Calculated properties

Sr3SnS (Pnma); r²SCAN; average volume per atom: 35.6 Å3/atom
germanium dioxide (Pnma); r²SCAN; average volume per atom: 10.1 Å3/atom [measured: GeO2 (P42/mnm): volume 9.20 Å³/atom (diffraction)]
LaAu (Pm-3m); GGA-PBE; average volume per atom: 27.1 Å3/atom
ThOsSi (P4/nmm); r²SCAN; average volume per atom: 20.8 Å3/atom
Li2AcRh3 (P6/mmm); r²SCAN; average volume per atom: 17.0 Å3/atom
SrLaGa (Cmcm); GGA-PBE; average volume per atom: 36.8 Å3/atom
CsAc2Ag5Sn (P-6m2); r²SCAN; average volume per atom: 31.0 Å3/atom
As2TeS2 (P21/c); r2SCAN+rVV10; average volume per atom: 25.9 Å3/atom
YNb2CN2 (P-3m1); GGA-PBE; average volume per atom: 12.1 Å3/atom
LaInF6 (P21/m); r2SCAN+rVV10; average volume per atom: 14.5 Å3/atom
Y5Ni2Tl (I4/mcm); r²SCAN; average volume per atom: 24.8 Å3/atom
wurtzite boron phosphide (P63mc); r2SCAN+rVV10; average volume per atom: 11.6 Å3/atom [measured: BP (F-43m): volume 11.68 Å³/atom (diffraction)]
O3-type sodium chromite; r2SCAN+U; average volume per atom: 10.2 Å3/atom
CsKTl2Cl4 (I4mm); r²SCAN; average volume per atom: 31.0 Å3/atom
KYF4 (P4/mmm); r²SCAN; average volume per atom: 15.1 Å3/atom [measured: KYF4 (P32): volume 16.39 Å³/atom (293 K, diffraction)]
PtSeS (P63mc); r2SCAN+D4; average volume per atom: 20.7 Å3/atom